tetragonal Bi1 Nb1 O6 Sr2 (P4/mmm, no. 123) by vdW-DF-C09 (remark: doubtful: it includes the strain energy of another functional's geometry) -> formation energy -2.53 eV per atom
hexagonal Cu1 Li2 Nb1 O4 (P-6m2, no. 187) by GGA-PBE -> N(E) within ~0.2 eV of EF 0.286 states/eV per atom
WReSSe3 (P3m1), at 4 GPa by PBE+D3(BJ) -> lattice parameter a 3.193 angstrom, lattice parameter c 12.15 angstrom, theoretical density 9.896 g cm⁻³, mean nearest-neighbour distance 2.471 angstrom, minimum first-shell distance around Se 2.516 angstrom, maximum distance from Se to its first-shell neighbors 2.557 angstrom
rhombohedral FeF3 (R-3c), +3% biaxial strain in the (0001) plane by LDA (remark: doubtful: it relaxed to a cell whose proportions differ from the given one's by over 8%) -> magnetic moment 0.00 μ_B/atom
rocksalt ScBi by RPBE -> N(E) within ~0.2 eV of EF 0.198 states/eV per atom, average electron speed at the Fermi level 5.887 10⁵ m/s
orthorhombic Br1 Ga1 S1 (Pmmn, no. 59) by PBE+D3(BJ) -> formation energy -0.79 eV per atom
CdSeO3 (Pnma), +2.25% shear strain between [010] and [100] by HSE06@PBE -> theoretical minimum direct band gap 4.732 eV
monoclinic Mo1 S4 Se4 W3 (Cm, no. 8) by SevenNet-l3i5+D3(BJ) (machine-learned potential) -> average volume per atom 18.5 Å^3/atom
hexagonal Ga1 In1 Se1 Te1 (P-6m2, no. 187) by MACE-MPA-0+D3(BJ) (machine-learned potential) -> bulk modulus B0 28 GPa
cubic Ba2 Mg1 O6 Te1 (Fm-3m, no. 225) by r²SCAN -> bulk modulus B0 126 GPa
wurtzite CdTe by HSE -> theoretical minimum direct band gap 1.480 eV; vs experiment: CdTe (P63mc): band gap 1.47 eV (film, UV-Vis absorption)
B2 AuZn, (001) plane strained biaxially by -1% by AM05 -> average volume per atom 15.3 Å^3/atom; vs experiment: unstrained AuZn (Pm-3m): volume 16.23 Å³/atom (diffraction)
rhombohedral Bi1 F4 Rb1 (R-3m, no. 166), cell parameters taken from KBiF4 by SevenNet-l3i5 (machine-learned potential) -> lowest ω_opt(Γ) (< 0 if imaginary) 24.67 1/cm
tetragonal Li2 Na1 O3 V1 (P4_2/mnm, no. 136) by PBE+U -> lattice parameter a 9.461 angstrom, lattice parameter c 3.810 angstrom
Bi1 Sb5 Sn3 Te12, sheet by r²SCAN+rVV10 -> ionization potential (IP) 5.05 eV
orthorhombic Pb3 S4 Sn1 (Cmmm, no. 65), at 4 GPa by CHGNet 0.3.0 (machine-learned potential) -> lowest ω_opt(Γ) (< 0 if imaginary) -50.72 1/cm
cubic Co2 Mo1 (Fd-3m, no. 227), uniaxial [001] strain of -0.75% by LDA -> N(E) within ~0.2 eV of EF 1.799 states/eV per atom, largest local magnetic moment (spin contribution) 0.000 Bohr magnetons
zinc-blende InP (F-43m) by RPBE -> bulk modulus B0 54 GPa; vs experiment: bulk modulus 72.9 GPa
rhombohedral Al1 N7 Sc3 Y3 (R3m, no. 160) by GGA-PBE -> theoretical density 5.016 g cm⁻³, mean nearest-neighbour distance 2.293 angstrom, lattice parameter a 3.286 angstrom, lattice parameter c 55.93 angstrom, mean bond length between the Al site and its 6 nearest neighbours 2.202 angstrom
trigonal Ag2 Al1 Co1 (P3m1, no. 156) by LDA (VWN) -> theoretical energy gap 0.00 eV
cubic Cd1 F3 Rb1 (Pm-3m, no. 221), (110) plane strained biaxially by -0.75% by GGA-PBE (remark: without LO-TO splitting) -> maximum zone-center phonon frequency (no LO-TO splitting) 402 1/cm
ScAlN2 (P4/mmm) by PET-OMat-S (machine-learned potential) -> lowest ω_opt(Γ) (< 0 if imaginary) 148.5 1/cm
monoclinic Co1 Ge1 Ni3 Si3 (Pm, no. 6) by MACE-MPA-0 (machine-learned potential) -> average volume per atom 12.3 Å^3/atom
Mo1 Se1 Te1, sheet, uniaxial strain εyy = +2.4%, y in-plane and ⊥ shortest lattice vector by Stillinger-Weber (force field) -> strain energy 5.433 meV per atom, uniaxial stress (tension positive) 2.108 N/m